Computed values

Ba2SnOS3 in Ama2 by r2SCAN+rVV10 → mass per unit volume 4.56 g/cc, energy above the convex hull of competing phases 139 meV per atom, cohesion energy 4.70 eV per atom
NpOs2 in Fd-3m by DFT (PBE) → volume 17.8 Å^3/atom; vs experiment: volume = 17.78 Å³/atom (diffraction)
VTiAs₂ in P3̄m1, double counting: fixed, kelvin: 600 by PBEsol+DMFT at 600 K with a fixed double counting, paramagnetic → DMFT gap in the paramagnetic phase 0.0 eV, DMFT mass enhancement 1.9, Sommerfeld coefficient γ per formula unit from DMFT 18.0 mJ/(mol K²), maximum persistent local magnetic moment along one axis in the paramagnetic state (DMFT) 0.9 μ_B, largest single-axis instantaneous local moment from dynamical mean-field theory 2.07 μ_B
CrCuF₅ in C2/c by r2SCAN+U → volume 12.1 Å^3/atom
In₂RuLi in Fm3̄m by DFT (PBE) → heat of formation -0.14 eV per atom
MnNa₂O₄ in Fddd by r2SCAN+U → net spin moment 0.00 μB/atom
Na3Sc(BO3)2 in P-1 by hybrid DFT (HSE06) → calculated E_g^dir 5.49 eV
InRbH₂ in Cmcm by DFT (r2SCAN) → mass per unit volume 3.53 g/cc, energy above the convex hull of competing phases -41 meV per atom, cohesion energy 2.19 eV per atom